Simulation summary

Calculations on InGeCrF6 in P3 (ε = +1.5% along [11-20], all other strain components zero) with PBEsol+DMFT yield a largest long-lived d-shell local moment in the paramagnetic state of 2.961 Bohr magnetons and a largest unscreened (instantaneous) d-shell local moment of 3.043 Bohr magnetons. Calculations on MoNbCN in P21/m with DFT (PBEsol) yield a volume of 10.6 Å^3/atom. With SOGGA11, we obtain for MgTiPtPd in F-43m a softest optical mode frequency at q = 0 (negative if unstable) of 72.56 1/cm. Calculations on Nb2Zn in I4/mmm with r2SCAN meta-GGA yield a volume of 16.7 Å^3/atom. With r2SCAN meta-GGA, we obtain for L21 Co2FeAl (under uniaxial strain of +1.5% in the [111] direction) (remark: without LO-TO splitting) a highest-frequency Γ mode without LO–TO splitting of 363 1/cm. Calculations on dimagnesium tricarbide in C2/m (+1.5% (100) biaxial strain) with HISS yield a volume of 10.9 Å^3/atom. With GW (G₀W₀@r2SCAN), we obtain for chalcopyrite-type zinc germanium diphosphide (+2.4% (001) biaxial strain) a calculated lowest direct bandgap of 1.727 eV. In experiments on unstrained ZnGeP2 (I-42d), the smallest direct gap is 2.39 eV (300 K, reflectance spectra). With MACE-MPA-0 (machine-learned potential), we obtain for Cr3Ga in Fm-3m a volume of 12.6 Å^3/atom. In the lab, Cr3Ga (Pm-3n) shows a volume of 12.58 Å³/atom (diffraction).